Within r2SCAN, Ba<sub>3</sub>SiO<sub>5</sub> [No. 215] is found to have an average volume per atom of 18.4 Å³/atom. In the lab, Ba3SiO5 (I4/mcm) shows a volume of 16.62 Å³/atom (diffraction).
Within GFN1-xTB (tight binding), wurtzite GaN [No. 186] (under uniaxial strain of -2.4% in the [1-100] direction) is found to have a strain-induced change in total energy of 3.456 meV/atom and a σ (uniaxial, tension positive) of -3.545 GPa.
Ta3Nb3As3Sb2P [C2] (-1.5% biaxial strain in the (001) plane) was studied in r2SCAN, where its strain-induced change in total energy equals 10.19 meV/atom and its average in-plane stress (σ<sub>xx</sub> + σ<sub>yy</sub>)/2 (tensile > 0) equals -6.092 GPa.
Within HSE06, CdPdAu6 [I4/mmm] is found to have a calculated VBM–CBM gap of 0.00 eV.
Within HSE12, Na<sub>2</sub>YBiO<sub>4</sub> [No. 10] is found to have an electron effective mass of 0.47 m_e.
CaClI [No. 12] (at 1 GPa) was studied in HSE06+D3, where its lowest optical phonon frequency at Γ (imaginary shown as negative) equals 42.98 1/cm.
Within SevenNet-l3i5 (machine-learned potential), Ca2Ga2O5 [Fmmm] is found to have a formation energy from the elements of -2.37 eV per atom.
Within AM05, Nb<sub>4</sub>RuMo<sub>3</sub> [No. 123] is found to have an average volume per atom of 16.0 Å³/atom.
Within MACE-MPA-0 (machine-learned potential), VMnIn<sub>2</sub> [No. 216] is found to have an average volume per atom of 17.9 Å³/atom.
Within LDA, Zn<sub>2</sub>PbSnS<sub>4</sub> [No. 10] (remark: doubtful: it includes the strain energy of another functional's geometry) is found to have a formation energy from the elements of -0.53 eV per atom.
Within PBE0-1/3, thortveitite-type Lu<sub>2</sub>Si<sub>2</sub>O<sub>7</sub> is found to have a calculated minimum vertical band gap of 8.112 eV. Measurements on Lu2Si2O7 (C2/m) find an optical gap of 7.15 eV (10 K, exciton peak in synchrotron VUV luminescence excitation).
Within PBEsol, Ca<sub>2</sub>AlNbO<sub>6</sub> [No. 87] is found to have a D<sub>calc</sub> of 4.464 g/cm^3, an average nearest-neighbor distance ⟨d<sub>NN</sub>⟩ of 2.008 angstrom, a lattice constant a of 5.345 angstrom, a cell length c of 7.711 angstrom and a mean Ca-site bond distance (CN = 12) of 2.702 angstrom.